Calculated properties

- Sn₂TaTi₃(101̄0) in P3̄m1, 12.1 Å slab: r2SCAN+SOC calculated band gap Eg 0.00 eV
- O₃SnTi in P1̄, lead-on-tin substitution, site fraction 1/6: GGA-PBEsol (remark: doubtful: it relaxed to a cell whose proportions differ from the given one's by over 8%) energy of substitution 0.07 eV
- Co3PdNi2 in P3m1: HSE06 hybrid DFT (remark: doubtful: the cells may be in different spin or electronic states, so their differences needn't come from the stated change) mean density of states in a window of roughly ±0.2 eV centred on EF 0.492 states/eV per atom, DOS spin polarization near EF -55.02 %
- AlBP₂(100) in Pmn2₁, 5.2 Å slab: GGA-PBEsol electron affinity 4.97 eV
- InGa2AlO6 in C2/c, (001) surface, 5.2 Å film: r2SCAN+rVV10 VBM depth below vacuum 7.27 eV
- Ca₄InPd(110) in C2/c, 14.5 Å slab: r2SCAN meta-GGA mean distance to the closest neighbouring atom 3.058 Å, film thickness measured between the outermost atomic centers 12.46 Å, minimum atomic pair distance r_min 2.840 Å
- FePt₅(110) in P4/mmm, 7.7 Å slab: HSE06 hybrid DFT (remark: doubtful) mean density of states in a window of roughly ±0.2 eV centred on EF 0.463 states/eV per atom
- CaMg2Rh in Pnma, (010) surface, 7.8 Å film: HSE06 hybrid DFT mean density of states in a window of roughly ±0.2 eV centred on EF 0.397 states/eV per atom
- In₄MgMnSe₈ in R3m: PET-OMat-S (machine-learned potential) elastic constant C44 13.81 GPa, highest zone-center phonon frequency of the computed cell 253.3 1/cm, polycrystalline Poisson's ratio ν (Hill average) 0.347, polycrystalline longitudinal sound velocity 3.723 km s⁻¹, transverse sound velocity vt of the polycrystalline aggregate 1.801 km s⁻¹, Debye temperature from elastic constants 201.8 K
- Mg2Nb2O7 in C2/m, (010) surface, 8.7 Å film: GGA-PBEsol electron affinity 3.37 eV
- Au₃Ni₂PdSn₆ in P3̄m1: PET-OMat-S (machine-learned potential) compression modulus 87 GPa
- orthorhombic vanadium pentoxide in Pmmn, manganese-on-vanadium substitution, doped with 12.5% manganese: r2SCAN0 calculated E_LUMO − E_HOMO 4.424 eV, M_tot per cell 2 μB, highest spin magnetic moment among all atomic sites 2.649 μB
- elpasolite-type K2LiFeF6 in Fm-3m, neutral F interstitial, 30-atom cell: GW (G0W0@r2SCAN) (remark: doubtful) calculated max. energy gap near EF 2.259 eV
- KCO₂H in Cmcm: r2SCAN+D3(BJ) E_form -1.42 eV atom⁻¹ [experimental value: formation enthalpy -679.7 kJ/mol (298.15 K, critically evaluated thermochemical data)]
- Sc4RuCu2Ga in R-3m, (10-10) surface, 3.9 Å film: GGA-PBEsol surface energy 1.66 J/m2
- AuO₂Y in R3̄m: MACE-MPA-0 (machine-learned potential) minimum optical phonon frequency ω_min at the Γ point (imaginary modes negative) 88.00 1/cm
- CdMgTe₄Zn₂(112̄0) in P3m1, 11.0 Å slab: GGA-PBEsol surface energy 0.25 J/m2
- Cu₂ScSi(001) in Cmcm, 9.5 Å slab: HISS calculated band gap Eg 0.00 eV
- CaCuP₂(001) in Cmcm, 12.8 Å slab: r2SCAN meta-GGA (remark: doubtful: the cells may differ in a second way, such as a distortion that only some of them made, so their differences needn't come from the stated change) mean density of states in a window of roughly ±0.2 eV centred on EF 0.178 states/eV per atom
- N₆TiY₅(010) in C2/m, 5.0 Å slab: HSE06 hybrid DFT (remark: doubtful) work function φ 2.22 eV
- AgAu₆Sn in P6̄m2, neutral hydrogen in an interstitial position, 24-atom host supercell: r2SCAN meta-GGA mean density of states in a window of roughly ±0.4 eV centred on EF 0.267 states/eV per atom
- AsBa₃Na₃Sb₂, (101̄0)-oriented slab, roughly 7 angstroms thick, using the ordered phase's crystallographic axes, outermost barium atoms replaced by strontium: HSE12 VBM depth below vacuum 3.55 eV
- CSi₃Sn in Cm, neutral vacancy on the tin sublattice (4-fold site), 30 atoms per supercell, pure elements as reference: r2SCAN meta-GGA E_form -0.38 eV
- B2 VRu in Pm-3m, (110) surface, 10.5 Å film: HSE12s (remark: doubtful: it includes the strain energy of another functional's geometry) surface energy 2.44 J/m2